DFT results

| Formula | Symmetry | System | Theory | Result | experiment |
|---|---|---|---|---|---|
| YNiSi3 | #65 | - | vdW-DF-cx | volume 16.1 Å³ per atom | YNiSi3 (Amm2): volume = 16.59 Å³/atom (diffraction) |
| RbCaF3 | #221 | - | r²SCANh | theoretical band gap 8.46 eV | band gap = 10.8 eV (perovskite, impurity luminescence excitation spectrum) |
| Ba3InS4Cl | #140 | on the r2SCAN+rVV10 structure | B3LYP | theoretical band gap 4.25 eV | - |
| D-type Er2S3 | - | - | BLYP | volume 24.5 Å³ per atom | volume = 22.95 Å³/atom (diffraction) |
| BaTm2CuO5 | #62 | - | r²SCAN0 | volume 13.0 Å³ per atom | volume = 13.28 Å³/atom (diffraction) |
| KV2O4(IO3)3 | #46 | on the r2SCAN structure | PBEsol-1/2 | theoretical band gap 2.18 eV | - |
| RbAg2SbS4 | #154 | - | rev-vdW-DF2 | energy of formation -0.40 eV per atom | - |
| Nb2CAs MAX phase | - | - | vdW-DF2 | lattice constant a 3.434 Å; lattice constant c 12.156 Å | a = 3.322, c = 11.911 Å (293 K, powder XRD) |
| rock-salt RbCl | #225 | - | MS2 | TO phonon at Γ 112 cm⁻¹ | zone-centre TO phonon = 119 cm⁻¹ (far-infrared spectroscopy) |
| cotunnite (PbCl2) | #62 | on the r2SCAN+rVV10 structure | HSE06 with spin-orbit coupling | theoretical least direct gap 4.30 eV | band gap = 4.88 eV (orthorhombic, 298 K) |
| B2 NiAl | - | - | PBEsol | energy of formation -0.67 eV per atom | formation enthalpy = -121 kJ/mol |
| scheelite ZrGeO4 | - | - | r²SCANh | theoretical least direct gap 5.74 eV | - |